[DFT (r2SCAN)] NbTa2C3 (P-3m1): electronic DOS in a window of about ±0.2 eV centered on the Fermi energy = 0.313 states/eV per atom
[DFT-PBE] MgFeNi2B2 (C222): atomic volume = 10.2 Å³ per atom
[DFT-PBEsol] CsKI2 (R-3m), external pressure of 2 GPa: lattice parameter a = 4.904 Å, lattice constant c = 24.84 Å, volumetric mass density = 4.100 g/cc, mean NN distance = 3.446 Å, I-site bond length averaged over the 6 nearest neighbours = 3.512 Å
[vdW-DF2] CdZn3O4 (Amm2), -1% biaxial strain in the (001) plane: calculated electronic band gap = 0.37 eV; vs experimental value: CdZn3O4 (alloy, P63mc): band gap = 2.46 eV (film, near-band-edge luminescence)
[r2SCAN+D3(BJ)] GaAlN2 (P3m1), P3m1 ordering, 50% unlike pairs (remark: doubtful: it includes the strain energy of another functional's geometry): ΔE relative to the P3m1 ordered structure (17% unlike pairs) = 1.414 meV/atom
[DFT (LDA)] CsCdI2Br (C2) (remark: doubtful): hole effective mass (harmonic mean over directions) = 1.328 m0
[SevenNet-0 (machine-learned potential)] HgBe7Te8 (Pm): formation energy per atom = -0.35 eV/atom
[HSE06@PBE] vacancy-ordered double perovskite Rb2SnBr6 (Fm-3m), -0.75% biaxial strain in the (001) plane: calculated electronic band gap = 2.24 eV